formula  space group  system  functional  remark  calculated Eg (direct) [eV]  expt.
ordered Ti0.5Zr0.5O2  R-3m  at 3 GPa  LAK  -  2.421  Ti0.5Zr0.5O2 (alloy, Pbcn) at ambient pressure: band gap 3.65 eV (diffuse reflectance at room temperature)
BaSrTi2O6  Cm  -  r2SCAN  -  2.869  BaSrTi2O6 (alloy, Pm-3m): smallest direct gap 3.96 eV (film, optical transmittance)
BiPS4  I-4  on the lattice of InPS4  HSE03  -  1.522  -
PbSiP2  R3m  -  PBE+D3(BJ)  -  0.919  -
CrSi2  P6422  -  HSEsol  -  1.559  smallest direct gap 0.67 eV (optical absorption)
Bi2Te2S  -  2D sheet, +3.6% uniaxial strain along a shortest lattice vector, other dimensions held  PBE  -  0.982  -
Ag2PbGeS4  Ama2  -  HSE06@PBE  -  2.399  band gap 1.68 eV (orthorhombic)
Rb2LiVS4  Fddd  on the lattice of Cs2LiVS4  PBE  -  1.621  -
ScInGa2O6  R3  -1.5% biaxial strain in the (0001) plane  PBE  -  3.445  -
Sn2ScTaO6  P4/mmm  -  LDA  -  1.515  -
SnSe  -  2D sheet  r2SCAN  doubtful: it relaxed to a cell whose proportions differ from the given one's by over 8%  1.674  -
Al3P2As  Imm2  -2.25% uniaxial strain along [001], other dimensions held  GW (G0W0 from PBE)  -  2.284  -
cubic BaTiO3  Pm-3m  +0.75% biaxial strain in the (110) plane  GW (G0W0 from LDA)  -  3.188  unstrained BaTiO3 (Pm-3m): band gap 3.41 eV (thermal gap from high-temperature equilibrium conductivity (above 600 C), conductivity minimum vs PO2)
GaAlO3  R3c  +0.75% biaxial strain in the (10-10) plane  PBE0@PBE  -  6.374  GaAlO3 (alloy, R-3c): band gap 6.45 eV (film, XPS energy-loss onset)
HfZrTi2O8  C222  -  HSE03  -  3.444  -
ordered Ga0.5Al1.5O3  Pm  -  HSE06@PBE  -  4.839  Ga0.5Al1.5O3 (alloy, R-3c): band gap 7.88 eV (film, XPS energy-loss onset)